* 3R-MoS2 (space group R3m): HSE06+D3 volume per atom 17 A^3/atom; vs measured: volume 17.68 Å³/atom (diffraction)
* ScIr(BO₃)₂ (space group R-3): r2SCAN volume per atom 10 A^3/atom
* La₂Ti₄O₁₁ (space group P2₁): r2SCAN volume per atom 12 A^3/atom
* Po₂Te₃ (space group P3m1): r2SCAN+rVV10 volume per atom 35 A^3/atom
* SiC₃ (space group F-43m): r2SCAN volume per atom 14 A^3/atom
* Bi₃CdGe₃As₅O₂₄ (space group P3): HSE06 volume per atom 12 A^3/atom
* LaNb3O8 (space group Pmma): r2SCAN volume per atom 13 A^3/atom
* MnSiN₂ (manganese silicon nitride) (space group I-42d): r2SCAN volume per atom 11 A^3/atom; vs measured: MnSiN2 (Pna21): volume 10.83 Å³/atom (diffraction)
* Y₂Sc₄SiS₅ (space group C2/m): r2SCAN volume per atom 20 A^3/atom
* LiY₃O₃N (space group Pm-3m): r2SCAN volume per atom 13 A^3/atom
* Mg₂AsN₃ (space group Cmc2₁): r2SCAN volume per atom 12 A^3/atom
* SiSF8 (space group P-4): HSE06+D3 volume per atom 17 A^3/atom
* MgPtGe (space group F-43m): PBEsol volume per atom 18 A^3/atom
* orthorhombic CaNbO₃: r2SCAN volume per atom 12 A^3/atom
* Ag2CoFeO4 (space group R-3m): r2SCAN+U volume per atom 12 A^3/atom
* NbNiTe₅ (space group Cmcm): r2SCAN+rVV10 volume per atom 27 A^3/atom
* Te₇S₂ (space group C2): r2SCAN+rVV10 volume per atom 33 A^3/atom
* Ca₃HfSi₂O₉ (space group P2₁/c): r2SCAN volume per atom 13 A^3/atom; vs measured: volume 12.97 Å³/atom (diffraction)
* Zr₆CO₂ (space group P-31m): r2SCAN volume per atom 16 A^3/atom
* CsRb₃(SeH)₂I₂ (space group R3m): r2SCAN+rVV10 volume per atom 38 A^3/atom
* Ti₇Ta (space group P-6m2): r2SCAN volume per atom 17 A^3/atom
* Zr4Nb4Ni (space group Cmc21): r2SCAN volume per atom 19 A^3/atom
* OsTe₂ (osmium ditelluride) (space group Pnnm): r2SCAN volume per atom 23 A^3/atom; vs measured: OsTe2 (Pa-3): volume 21.81 Å³/atom (diffraction)
* BaBi₃ (space group C2/m): r2SCAN+rVV10 volume per atom 37 A^3/atom
* CaHo₂Te₃ (space group P-3m1): r2SCAN volume per atom 30 A^3/atom
* Cu₂AuTaTe₄ (space group P-42m): r2SCAN volume per atom 28 A^3/atom
* Ca3V2O8 (space group C2/m): r2SCAN+rVV10 volume per atom 13 A^3/atom
* HfS2 (space group P63/mmc): HSE06+D3 volume per atom 21 A^3/atom
* Mg3TaO2N2 (space group R-3m): r2SCAN volume per atom 10 A^3/atom
* Re₃OsN (space group P6₃mc): PBEsol volume per atom 12 A^3/atom
* ordered In₀.₅Ga₀.₅F₃ (space group Fm-3m): HSEsol volume per atom 15 A^3/atom
* HfZr₂Pd₃Pt₆ (space group P4/mmm): r2SCAN volume per atom 16 A^3/atom